First-principles data

[r²SCAN] Ti4C3N (Pm-3m), +3% uniaxial strain along [001] (remark: without LO-TO splitting): highest Γ-point phonon frequency = 624 cm-1
[rev-vdW-DF2] STe7W4 (Cm, No. 8): V/N = 24.6 Å^3/atom
[PBEsol] BiSb5Se9, isolated sheet: average electron effective mass = 0.11 m0
[PET-OMat-S (machine-learned potential)] KBiO2 (R-3m), at 7.5 GPa: V/N = 16.4 Å^3/atom [experimental value: KBiO2 (C2/c) at ambient pressure: volume 18.92 Å³/atom (diffraction)]
[PBEsol] RhMn (P4/mmm) (remark: not the ground state): magnetic moment per atom = 0.59 μ_B/atom
[HSE06] magnesium scandium sulfide thiospinel, input structure in space group I-42d: computed band-gap energy = 2.62 eV [experimental value: band gap 3.0 eV (powder, 300 K, optical)]
[PBEsol+D3(BJ)] SnSSe (C2/m), +1% uniaxial strain along [010] (remark: doubtful: the k-points may have missed a band edge, or a crossing of bands): hole conductivity effective mass (directional harmonic mean) = 0.629 m0
[WC] AgCoMnSn (F-43m, No. 216), -1.6% uniaxial strain parallel to [111]: magnetic moment per atom = 1.04 μ_B/atom
[PET-OMat-S (machine-learned potential)] AgCo2Ta (Fm-3m, No. 225) (remark: without LO-TO splitting): highest Γ-point phonon frequency = 226 cm-1
[PBEsol] Cs2Pt3S2Se2 (Fmm2, No. 42), biaxial ε∥ = -2%, (001) plane: computed direct band gap = 1.422 eV
[PBE] O10Ti2Zr3 (I4/mmm, No. 139), pressure: 4.5 GPa (remark: doubtful): hole conductivity effective mass (directional harmonic mean) = 0.650 m0
[r2SCAN+rVV10] AlB2N3 (C2/m, No. 12): V/N = 10.3 Å^3/atom